{"formula": "Hf4Zr2Se11S", "case": "sheet", "xc": "r2SCAN", "electron affinity [eV]": 5.07}
{"formula": "InSb (indium antimonide)", "case": "thin (110)-oriented layer, roughly 11 Å in thickness, outermost Sb sites occupied by As", "xc": "PBE0@PBE", "electron affinity [eV]": 3.66}
{"formula": "ordered MoS₁.₅Se₀.₅", "sg": "No. 12", "case": "two-dimensional (2D) nanosheet, 3 ML", "xc": "LDA", "remark": "doubtful", "electron affinity [eV]": 4.31}
{"formula": "h-tungsten trioxide (112̄0)", "sg": "No. 191", "case": "8.7 Å thick", "xc": "r2SCAN", "electron affinity [eV]": 6.14, "lab value": "WO3 (P21/c): electron affinity = 6.4 eV"}
{"formula": "Sc₂AlN₃", "case": "thin (101̄0)-oriented layer, around 8 Å thick, {211} surface in the parent cubic setting", "xc": "HSE06", "electron affinity [eV]": 2.79}
{"formula": "rutile hafnium oxide (001)", "sg": "No. 136", "case": "14.6 Å thick", "xc": "HSE06@PBE", "electron affinity [eV]": 1.65, "lab value": "HfO2 (phase not stated): electron affinity = 2.7 eV"}
{"formula": "SrS (strontium sulfide)", "case": "thin (110)-oriented layer, roughly 8 Å in thickness, outermost Sr sites occupied by Ba", "xc": "SCAN", "electron affinity [eV]": 1.13}
{"formula": "CsReN2F2", "sg": "C2/c", "case": "(001) surface, 9.2 Å film", "xc": "PBE", "electron affinity [eV]": 3.55}
{"formula": "In₂GaAs₂Sb (010)", "sg": "No. 44", "case": "12.9 Å thick", "xc": "HSE06+D3(BJ)", "electron affinity [eV]": 3.77}
{"formula": "wurtzite indium arsenide (112̄0)", "sg": "No. 186", "case": "8.6 Å thick", "xc": "HSEsol", "electron affinity [eV]": 3.90, "lab value": "InAs (F-43m): electron affinity = 4.9 eV (300 K)"}
{"formula": "LaOBiS2", "sg": "P4/nmm", "case": "sheet, 2 layers", "xc": "HSE06@PBE", "electron affinity [eV]": 4.40}
{"formula": "ordered GaSe₀.₅S₀.₅", "sg": "No. 164", "case": "two-dimensional (2D) nanosheet, 4 ML", "xc": "HSE06@PBE", "electron affinity [eV]": 3.81}
{"formula": "ZrSiO₄ (zirconium silicate)", "sg": "No. 119", "case": "(100) face, 9.3 Å thick", "xc": "PBE", "electron affinity [eV]": 2.83}
{"formula": "WS2", "sg": "P63/mmc", "case": "sheet, 4 layers", "xc": "rev-vdW-DF2", "electron affinity [eV]": 4.19, "lab value": "WS2 (R3m): electron affinity = 3.62 eV (film, 1 layer, inverse photoemission with UPS)"}
{"formula": "Al2GaAs3", "sg": "Imm2", "case": "(010) surface, 6.1 Å film", "xc": "r2SCAN", "electron affinity [eV]": 4.80}
{"formula": "SiC (silicon carbide)", "sg": "No. 187", "case": "two-dimensional (2D) nanosheet, 4 ML", "xc": "rev-vdW-DF2", "remark": "doubtful", "electron affinity [eV]": 3.64, "lab value": "SiC (phase not stated): electron affinity = 4 eV"}
{"formula": "ordered Sc₀.₇₅In₀.₂₅N (100)", "sg": "No. 139", "case": "11.3 Å thick", "xc": "HSE03", "electron affinity [eV]": 2.30}
{"formula": "BaZn₂As₂", "case": "thin (101)-oriented layer, around 12 Å in thickness, indices relative to the ordered structure's axes, outermost As exchanged for P", "xc": "PBE", "electron affinity [eV]": 3.84}
{"formula": "brookite titanium dioxide (010)", "case": "9.2 Å thick", "xc": "PBEsol", "electron affinity [eV]": 5.31, "lab value": "TiO2 (phase not stated): electron affinity = 4.2 eV (approximate, solar cell photoanode)"}
{"formula": "Ga2AlN3", "sg": "Imm2", "case": "(010) surface, 19.1 Å film", "xc": "HSE06@PBE", "electron affinity [eV]": 3.49}
{"formula": "BiSb (bismuth antimonide)", "sg": "No. 160", "case": "(112̄0) face, 11.2 Å thick", "xc": "revPBE", "electron affinity [eV]": 4.16}
{"formula": "ZnInAlS₄ (112̄0)", "sg": "No. 160", "case": "7.9 Å thick", "xc": "PBE", "electron affinity [eV]": 4.36}
{"formula": "BN", "case": "Si substituting for N in a sheet, 1 in 16", "xc": "LDA", "remark": "doubtful", "electron affinity [eV]": 4.90}
{"formula": "AlNbN2Br2", "sg": "Pm", "case": "sheet, 1 layer", "xc": "WC", "electron affinity [eV]": 4.50}
{"formula": "CdZn₂S₂Se (100)", "sg": "No. 44", "case": "8.0 Å thick", "xc": "HSE06@PBE", "electron affinity [eV]": 3.78}
{"formula": "ordered Sc₀.₇₅Al₀.₂₅N (010)", "sg": "No. 12", "case": "6.2 Å thick", "xc": "LDA", "electron affinity [eV]": 2.90}
{"formula": "B₂NP (112̄0)", "sg": "No. 160", "case": "8.7 Å thick", "xc": "PBE", "electron affinity [eV]": 4.59}
{"formula": "ε-gallium telluride", "case": "two-dimensional (2D) nanosheet, 1 ML", "xc": "PBEsol+D3", "electron affinity [eV]": 3.65}
{"formula": "chalcopyrite BeSiAs2", "sg": "I-42d", "case": "(110) surface, 7.5 Å film", "xc": "HSE06@PBE", "electron affinity [eV]": 4.42}
{"formula": "zinc blende indium bismuthide (110)", "case": "4.8 Å thick", "xc": "PW91", "electron affinity [eV]": 3.45}
{"formula": "ordered Hf₀.₅Ti₀.₅O₂ (100)", "sg": "No. 119", "case": "3.9 Å thick", "xc": "PBE+U", "electron affinity [eV]": 2.98}
{"formula": "B1 potassium iodide (001)", "case": "18.0 Å thick", "xc": "HSE06@PBE", "electron affinity [eV]": 1.62, "lab value": "KI (Fm-3m): electron affinity = 1.1 eV"}